Q: What does GGA-PBEsol give for CaMg6Y in P-6m2 (remark: without LO-TO splitting)?
A: The highest zone-center phonon frequency is 243 cm⁻¹.

Q: What does r2SCAN meta-GGA give for MgYZn₂In in I-4m2, tetragonal (remark: without LO-TO splitting)?
A: The highest zone-center phonon frequency is 260 cm⁻¹.

Task: estimate the SevenNet-l3i5 (machine-learned potential) result for AgScPbO₄ in I-4, tetragonal.
Answer: formation energy -1.41 eV per atom

Q: What does rVV10 give for AsF₄ in P1, triclinic (P = 1.5 GPa) (remark: without LO-TO splitting)?
A: The highest zone-center phonon frequency is 685 cm⁻¹.

Task: estimate the DFT-LDA result for AgCuIn2Te4 in I-42m.
Answer: lowest optical phonon at the zone centre (negative if imaginary) 35.02 cm⁻¹

Task: estimate the GGA-PBEsol result for LiSrP in Cmcm, orthorhombic.
Answer: elastic Debye temperature 411.1 K

Q: What does r2SCAN meta-GGA give for BeCd₄S₂Se₃ in R3m, rhombohedral?
A: The mean electron effective mass is 0.14 electron masses.

Task: estimate the r2SCAN+D3(BJ) result for CuYTe₂ in R3m, rhombohedral.
Answer: volume 32.2 Å³ per atom

Q: What does DFT-LDA give for Ag₄I₃Br in I-42m, tetragonal?
A: The hole mass (harmonic mean over directions) is 0.382 m_e.

Q: What does r2SCAN meta-GGA give for NaIn3P2Te2 in P-4m2?
A: The volume is 31.4 Å³ per atom.

Task: estimate the HSE06 hybrid DFT result for Ta2HfNbC2 in P-1.
Answer: calculated band gap 0.00 eV

Task: estimate the HSEsol result for CuV2O6 in P-1 (-0.5% uniaxial strain along [001]).
Answer: net magnetic moment 0.11 μB per atom

Q: What does GGA-PBEsol give for MgHgZn₂S₄ in P3m1, trigonal?
A: The calculated band gap is 0.95 eV.

Task: estimate the HSE06 hybrid DFT result for Zr2TiNiSi4 in Pm.
Answer: density of states within about 0.2 eV of the Fermi level 0.372 states/eV per atom

Task: estimate the r2SCAN meta-GGA result for ReAlGe in P4/nmm, tetragonal.
Answer: mean electron effective mass 0.41 electron masses

Q: What does HSE06+D3 give for Te₂P₂Se in R-3m, rhombohedral (fixed Te₂As₂Se cell)?
A: The calculated smallest direct gap is 0.911 eV.

Task: estimate the GGA-PBEsol result for Zn₃HgW₂O₈ in P1, triclinic (uniaxially strained by +2.4% along [001]).
Answer: static dielectric constant 20.2

Q: What does r2SCAN meta-GGA give for Ge₅Sn in Imm2, orthorhombic (remark: without LO-TO splitting)?
A: The highest zone-center phonon frequency is 284 cm⁻¹.

Task: estimate the GGA-PBEsol result for AlN in Fm-3m (-0.5% biaxial strain in the (111) plane).
Answer: volume 8.2 Å³ per atom
When unstrained AlN (P63mc) is measured, the volume is 10.43 Å³/atom (diffraction).

Q: What does PET-MAD-S 1.6+D3(BJ) (machine-learned potential) give for Cs₂RbGaF₆ in C2/m, monoclinic?
A: The formation energy is -3.13 eV per atom.

Task: estimate the SevenNet-l3i5 (machine-learned potential) result for Zr6RuIn2 in P-62m (remark: without LO-TO splitting).
Answer: highest zone-center phonon frequency 167 cm⁻¹

Task: estimate the r2SCAN meta-GGA result for SrNiSi in P4/nmm.
Answer: lowest optical phonon at the zone centre (negative if imaginary) 84.20 cm⁻¹

Task: estimate the revPBE0 result for CdB₂PbO₆ in R-3, rhombohedral.
Answer: bulk modulus 126 GPa

Q: What does r2SCAN meta-GGA give for Mg₄SSe₂Te in R3m, rhombohedral?
A: The volume is 27.1 Å³ per atom.